We ran r²SCAN on VCo<sub>4</sub>Ga<sub>3</sub> [No. 63] (P = 5 GPa) and found that its mean atomic volume is 11 Å³ per atom.

When TiBiO<sub>3</sub> [No. 221] is calculated with SevenNet-0 (machine-learned potential), the mean atomic volume is 13 Å³ per atom.

We ran GGA-PBEsol on Cs<sub>2</sub>SiF<sub>6</sub> [No. 225] ((111) in-plane biaxial strain of -2%) and found that its mean atomic volume is 19 Å³ per atom. As measured, unstrained Cs2SiF6 (Fm-3m) has a volume of 19.52 Å³/atom (diffraction).

When Mg6Zn3HgS2Te8 [Cm] is calculated with PET-MAD-S 1.6+D3(BJ) (machine-learned potential), the mean atomic volume is 30 Å³ per atom.

When GeS [No. 38] is calculated with r2SCAN+rVV10, the mean atomic volume is 21 Å³ per atom. When GeS (Pnma) is measured, the volume is 20.48 Å³/atom (diffraction).

When Cd<sub>6</sub>SSe<sub>2</sub>Te<sub>3</sub> [No. 25] is calculated with LDA, the mean atomic volume is 30 Å³ per atom.

When Cs2NaFeClF5 [I4mm] is calculated with r²SCAN, the mean atomic volume is 19 Å³ per atom.

When Hf<sub>3</sub>Co<sub>2</sub>Ag<sub>3</sub> [No. 189] is calculated with GGA-PBEsol, the mean atomic volume is 16 Å³ per atom.

When Mn<sub>3</sub>Ge [No. 221] (-3% axial strain in the [001] direction) is calculated with WC, the mean atomic volume is 12 Å³ per atom.

We ran GGA-PBEsol on Al<sub>5</sub>Sb<sub>3</sub>Te<sub>3</sub> [No. 25] and found that its mean atomic volume is 30 Å³ per atom.

When Ti4MoRh3 [P4/mmm] is calculated with GGA-PBEsol, the mean atomic volume is 15 Å³ per atom.

When MgGeO3 [P21/m] (at 3 GPa) is calculated with HSE06+D3, the mean atomic volume is 11 Å³ per atom. Experiment gives MgGeO3 (C2/c) at ambient pressure a volume of 10.88 Å³/atom (293 K, diffraction).

We ran GGA-PBEsol on Pt<sub>2</sub>AgNiSi<sub>4</sub> [No. 6] ((001) in-plane biaxial strain of +3%) and found that its mean atomic volume is 15 Å³ per atom.

When Ba<sub>2</sub>ScBiO<sub>6</sub> [No. 123] (P4/mmm chemical order, 67% hetero-pairs) is calculated with GGA-PBEsol, the mean atomic volume is 15 Å³ per atom.

When SrPdS [No. 109] is calculated with PBEsol0, the mean atomic volume is 21 Å³ per atom.

When NbV<sub>4</sub>Rh [No. 216] (-3% axial strain in the [001] direction) is calculated with r²SCAN, the mean atomic volume is 14 Å³ per atom.

When ZnTe [No. 181] is calculated with HSE, the mean atomic volume is 26 Å³ per atom. When ZnTe (F-43m) is measured, the volume is 28.22 Å³/atom (diffraction).

When Mg2In2S3Te2 [P-3m1] is calculated with LDA, the mean atomic volume is 25 Å³ per atom.

When Mn<sub>3</sub>FePd<sub>2</sub>Ni<sub>6</sub> [No. 25] is calculated with r²SCAN, the mean atomic volume is 12 Å³ per atom.

We ran GGA-PBEsol on Sc4PdAg2Ga [R-3m] and found that its mean atomic volume is 19 Å³ per atom.

We ran r2SCAN+rVV10 on KMgBiI<sub>6</sub> [No. 149] and found that its mean atomic volume is 42 Å³ per atom.

When K2CdSiTe4 [I-42m] (+2% biaxial strain in the (110) plane) is calculated with r²SCAN, the mean atomic volume is 35 Å³ per atom.

We ran GGA-PBEsol on TaCo<sub>8</sub> [No. 139] (non-spin-polarized) and found that its mean atomic volume is 11 Å³ per atom.

We ran r²SCAN on Ca<sub>2</sub>Ru<sub>3</sub>O<sub>8</sub> [No. 12] (remark: doubtful) and found that its mean atomic volume is 12 Å³ per atom.